Simulation summary

r²SCAN run on Ti2RuNi2Al5 (space group P4/mmm) finished: mean atomic volume = 13.9 Å3/atom
r2SCAN+D3(BJ)-ATM run on Bi2Ti (space group No. 70) finished: mean atomic volume = 23.9 Å3/atom
r²SCAN run on Al2Te2Se (space group No. 109) finished: mean atomic volume = 34.9 Å3/atom
r²SCAN run on Mo5Nb2Ti2 (space group No. 71) finished: mean atomic volume = 16.2 Å3/atom
Stillinger-Weber (force field) run on Cd3Hg3Se2Te4 (space group No. 25) finished: mean atomic volume = 31.7 Å3/atom
EAM (force field) run on CuPt2Co (space group No. 166) finished: mean atomic volume = 12.9 Å3/atom
GGA-PBEsol run on CrRh8 (space group I4/mmm) finished: mean atomic volume = 13.3 Å3/atom
r²SCAN run on Al2Rh2Ca (space group No. 127) finished: mean atomic volume = 16.1 Å3/atom
r²SCAN run on Zn3HgBeTe5 (space group No. 44) finished: mean atomic volume = 28.6 Å3/atom
MEAM (force field) run on NiPd5 (space group No. 123) finished: mean atomic volume = 14.2 Å3/atom
GGA-PBEsol run on ordered MgZn2In1.5Ga0.5O6 (space group No. 6) finished: mean atomic volume = 12.4 Å3/atom
PET-MAD-S 1.6 (machine-learned potential) run on Sr4AsP3F4 (space group No. 8) finished: mean atomic volume = 19.8 Å3/atom
PET-OMat-S (machine-learned potential) run on Al2CrMnB2 (space group No. 12) finished: mean atomic volume = 11.3 Å3/atom
GGA-PBEsol run on Pd7Nb (space group No. 139) finished: mean atomic volume = 14.8 Å3/atom
r²SCAN run on AgSr2 (space group No. 62) finished: mean atomic volume = 38.4 Å3/atom
EAM (force field) run on Co4Pd4Fe (space group No. 12) finished: mean atomic volume = 13.0 Å3/atom
PET-OMAD-S (machine-learned potential) run on HfCa6Se5S3 (space group No. 42) finished: mean atomic volume = 25.2 Å3/atom
GFN1-xTB (tight binding) run on ordered Ga0.75Al0.125In0.125As0.875Sb0.125 (space group No. 8) finished: mean atomic volume = 24.3 Å3/atom
LDA run on ordered Mo3Sb0.5As0.5 (space group No. 200) finished: mean atomic volume = 15.2 Å3/atom
r²SCAN run on ordered La4SbTe2Se0.5S0.5 (space group No. 12) finished: mean atomic volume = 32.7 Å3/atom
MACE-MPA-0 (machine-learned potential) run on Y2IrNi (space group Amm2) finished: mean atomic volume = 21.3 Å3/atom
r2SCAN+D3(BJ)-ATM run on LaIBr (space group No. 11) finished: mean atomic volume = 37.3 Å3/atom
PET-OMat-S (machine-learned potential) run on Ge (space group R-3m) finished: mean atomic volume = 19.7 Å3/atom [observed: Ge (Fd-3m): volume = 22.63 Å³/atom (diffraction)]
TM run on Mo6NbTaTi (space group No. 149) finished: mean atomic volume = 16.0 Å3/atom
GGA-PBEsol run on ordered ScPd4ZnIn1.5Ga0.5 (space group No. 71) finished: mean atomic volume = 15.9 Å3/atom
r²SCAN run on Al6PtSr (space group No. 123) finished: mean atomic volume = 20.0 Å3/atom
r2SCAN+rVV10 run on SrNi2Ga2 (space group Fddd) finished: mean atomic volume = 18.4 Å3/atom
PET-OMAD-S (machine-learned potential) run on ordered Hf2.5Zr0.5CP (space group No. 38) finished: mean atomic volume = 15.7 Å3/atom
EAM (force field) run on AgAu5 (space group No. 65) finished: mean atomic volume = 16.9 Å3/atom
HSE run on Ga2Se5 (space group No. 87) finished: mean atomic volume = 25.5 Å3/atom
GGA-PBEsol run on ZrW2O8 (space group C2/c) finished: mean atomic volume = 12.7 Å3/atom [observed: ZrW2O8 (P213): volume = 17.44 Å³/atom (diffraction)]
GGA-PBEsol run on Mo2ReMnNb8 (space group No. 12) finished: mean atomic volume = 16.2 Å3/atom